PBEsol+DMFT gives NbAs (P4/nmm, tetragonal) a largest persistent d-electron local moment in the paramagnet of 0.067 μB, a largest instantaneous d-shell moment m_inst of 1.702 μB and a quasiparticle mass enhancement 1/Z of 1.082. DFT-HSE06 predicts that Cs2Pb2I2Cl3Br (Amm2) has a computed band-gap energy of 2.34 eV. DFT-PBEsol predicts that HfSnGe2O8 (Pmmm, orthorhombic) has a mh* (harmonic average over directions) of 1.518 m_e, a Hill shear modulus of 109.8 GPa, an E_VRH of 281.9 GPa, a Poisson's ratio νH in the Hill approximation of 0.284 and a speed of sound (longitudinal, polycrystalline) of 7.083 km/s. SevenNet-0 (machine-learned potential) gives MgCdZn2Se4 (P-42m, tetragonal) a bulk modulus B of 51 GPa. DFT-HSE06 predicts that BeAg2SnS4 (I-42m, tetragonal) has a computed Eg (direct) of 1.497 eV. PET-OMat-S (machine-learned potential) gives IrCo4 (R-3m) a lowest Γ-point phonon frequency excluding acoustic modes (imaginary reported as negative) of 74.66 cm-1. DFT-r2SCAN gives BaMgAu2V2O8 (P-3, trigonal) (fixed BaMgAg2V2O8 cell) (remark: without LO-TO splitting) a maximum zone-center phonon frequency (no LO-TO splitting) of 882 cm-1. DFT-r2SCAN gives HfNbMo2N4 (P2/m, monoclinic) an average DOS within approximately ±0.2 eV of the Fermi level of 0.409 states/eV per atom. DFT-HSE06 gives Au3Cu (P4/mmm, tetragonal) a lowest Γ-point phonon frequency excluding acoustic modes (imaginary reported as negative) of 57.76 cm-1. DFT-PBEsol gives HfWO4 (I41md, tetragonal) a stiffness matrix element C33 of 372.3 GPa, a stiffness matrix element C44 of 90.24 GPa, a Poisson's ratio νH in the Hill approximation of 0.341, a speed of sound (longitudinal, polycrystalline) of 6.109 km/s, an aggregate shear-wave velocity VS of 2.998 km/s and a Debye temperature from elastic wave velocities of 440.7 K. DFT (LDA) predicts that KNaCdTe2 (I-4m2) has a bulk modulus B of 23 GPa. PET-OMat-S (machine-learned potential) predicts that Mg2Cd2SeTe3 (Amm2) has a ΔEf of -0.72 eV atom⁻¹. DFT-HSE06 gives Fe2Bi2O7 (C2/m, monoclinic) (remark: doubtful) a ΔEf of -1.01 eV atom⁻¹. DFT-PBEsol gives ScBiAl2O6 (R3, rhombohedral) a bulk modulus B of 169 GPa. HSE12 gives GaAl3P2As2 (Cmm2) a volume per atom of 21.6 Å^3/atom. DFT-HSE06 gives In3GaN3Sb (Pmm2, orthorhombic) a computed band-gap energy of 0.00 eV. DFT (LDA) predicts that Hf2NbTe2 (I4/mmm, tetragonal) has a ΔEf of -0.62 eV atom⁻¹. DFT-HSE06 predicts that ZnO2 (Pa-3) (-4.5% biaxial strain in the (001) plane, other dimensions held) has a computed band-gap energy of 4.55 eV. In the lab, ZnO2 (Pa-3) shows a band gap of 4.5 eV (nanostructure, optical measurement). DFT-PBEsol predicts that AgTlGeF6 (P312, trigonal) (remark: without LO-TO splitting) has a maximum zone-center phonon frequency (no LO-TO splitting) of 567 cm-1. DFT-r2SCAN predicts that TaMo6 (R-3m, rhombohedral) (+1% (0001) biaxial strain) has a unit-cell parameter a of 4.527 Å, a lattice parameter c of 19.03 Å, a density of 11.16 g/cc, an average nearest-neighbour interatomic distance of 2.696 Å, a shortest Ta–neighbor distance in the first coordination shell of 2.744 Å and a maximum distance from Ta to its first-shell neighbors of 2.775 Å. PET-OMAD-S (machine-learned potential) predicts that Ag2HgSiSe2Te2 (Fmm2, orthorhombic) has a volume per atom of 27.9 Å^3/atom. DFT-PBEsol gives Ag4TiTe2S2 (C2) a ΔEf of -0.35 eV atom⁻¹. PET-MAD-S 1.6 (machine-learned potential) predicts that CsAuZnTe2 (Cmme) has a ΔEf of -0.72 eV atom⁻¹. vdW-DF gives Ba2ZrMnO6 (Fm-3m, cubic) (remark: not the ground state; doubtful) an electron effective mass of 0.88 m_e.